Computed values

1. HfV2In (P4/mmm): SCAN (remark: not the ground state; doubtful) atomic volume 17 Å³ per atom
2. rhombohedral vanadium trioxide, at p = 9 GPa: PET-OMat-S (machine-learned potential) atomic volume 10 Å³ per atom [expt.: V2O3 (R-3c) at ambient pressure: volume 9.91 Å³/atom (diffraction)]